Computed values

| Compound | Space group | Case | Theory | Result | measured |
|---|---|---|---|---|---|
| lead metastannate | #148 | - | HSEsol+SOC | calculated E_gap 4.2 eV | PbSnO3 (Fd-3m): band gap = 2.8 eV (powder, UV-vis diffuse reflectance) |
| Zr2PtPdGa2 | #187 | - | hybrid DFT (HSE06) | calculated E_gap 0.0 eV | - |
| RbCsCaH4 | #107 | - | DFT (r2SCAN) | electron band mass 0.77 mₑ | - |
| ordered Ga0.8Al0.2P0.2As0.8 | #160 | -2.25% biaxial strain in the (0001) plane, other dimensions held | TM | calculated E_gap 1.1 eV | - |